Calculated properties

At the RPBE level, ordered Mg0.2Zn0.8Te in R3m (remark: doubtful: it includes the strain energy of another functional's geometry) shows a ΔE_f of -0.46 eV/atom.
According to PBEsol, ordered Sn0.25Ge0.75 in P3m1 has a ΔE_f of 0.06 eV/atom.
According to SevenNet-l3i5 (machine-learned potential), ordered SiTe0.5S1.5 in C2 has a ΔE_f of -0.47 eV/atom.
At the PBE+rVV10L level, Ge2Sb2Se5 in P-3m1 shows a ΔE_f of -0.27 eV/atom.
According to SevenNet-l3i5 (machine-learned potential), C3NbW2 in Cm has a ΔE_f of -0.16 eV/atom.
At the PBE level, ordered Hg0.8Zn0.2Te in I-4m2 shows a ΔE_f of -0.21 eV/atom.
According to MACE-MPA-0 (machine-learned potential), Al2GaLuO6 in R3 has a ΔE_f of -2.97 eV/atom.
According to PBE, InAlAsSb in Pm has a ΔE_f of -0.20 eV/atom.
According to SCAN, Hf5N5S2 in C2/m (remark: doubtful: it includes the strain energy of another functional's geometry) has a ΔE_f of -1.84 eV/atom.
According to PBE, AlMgO4Sc in R3m has a ΔE_f of -3.08 eV/atom.
At the PBEsol level, AsSbSrZn2 in P3m1 shows a ΔE_f of -0.54 eV/atom.
At the PET-MAD-S 1.6 (machine-learned potential) level, PbCdSSe in R3m shows a ΔE_f of -0.66 eV/atom.
According to PBE+D3(BJ), HfSe2SnTe2 in Pm has a ΔE_f of -0.62 eV/atom.
According to PBE, PtBiTe in P213 has a ΔE_f of -0.34 eV/atom.
According to PBE, Al4GaInO12Sc2 in P-1 has a ΔE_f of -2.59 eV/atom.
According to PET-OMat-S (machine-learned potential), Mn4Ni7Pt5 in Cmm2 has a ΔE_f of -0.25 eV/atom.
At the r2SCAN level, GaTi2 in P63/mmc (remark: doubtful: it includes the strain energy of another functional's geometry) shows a ΔE_f of -0.46 eV/atom. When it is measured, the formation enthalpy is -117 kJ/mol, or -0.4042 eV/atom (powder, 298 K, direct synthesis calorimetry).
According to PBE+D4, ordered Cs0.5Rb0.5O in Imm2 (remark: doubtful: it includes the strain energy of another functional's geometry) has a ΔE_f of -1.07 eV/atom.
At the r2SCAN+rVV10 level, Mg2O4SnZn in Cmmm (remark: doubtful: it includes the strain energy of another functional's geometry) shows a ΔE_f of -1.96 eV/atom.
According to rev-vdW-DF2, Cr2ReMoO12 in Pm has a ΔE_f of -1.73 eV/atom.
At the MACE-MPA-0+D3(BJ) (machine-learned potential) level, W3MoS4Se4 in Pm shows a ΔE_f of -0.78 eV/atom.
According to MS2, AlSn3Zr5 in P63/mcm (remark: doubtful: it includes the strain energy of another functional's geometry) has a ΔE_f of -0.71 eV/atom.
According to SevenNet-0 (machine-learned potential), InGaAl10N6P6 in P1 has a ΔE_f of -0.62 eV/atom.
At the RPBE level, Ba4Ge2Se4Te3S in Pm (remark: doubtful: it includes the strain energy of another functional's geometry) shows a ΔE_f of -1.22 eV/atom.
At the PET-MAD-S 1.6+D3(BJ) (machine-learned potential) level, SSb6Se4Te4 in Cm shows a ΔE_f of -0.24 eV/atom.
At the PBE level, AsGa4In4P2Sb5 in Fmm2 shows a ΔE_f of -0.15 eV/atom.
At the PBEsol level, CuPt-type GaAs0.5Sb0.5 shows a ΔE_f of -0.18 eV/atom.
At the PBEsol level, GeLi2Zn in F-43m shows a ΔE_f of -0.33 eV/atom.
At the vdW-DF-cx level, CrSeTe in P3m1 (remark: doubtful: it includes the strain energy of another functional's geometry) shows a ΔE_f of -0.28 eV/atom.
According to PET-OMat-S (machine-learned potential), AlIn2GaPAs3 in Pm has a ΔE_f of -0.32 eV/atom.
According to PBEsol, ordered InP0.5Sb0.5 in P3m1 has a ΔE_f of -0.08 eV/atom.
At the r2SCAN level, Ge3Pd5Pt in Amm2 shows a ΔE_f of -0.52 eV/atom.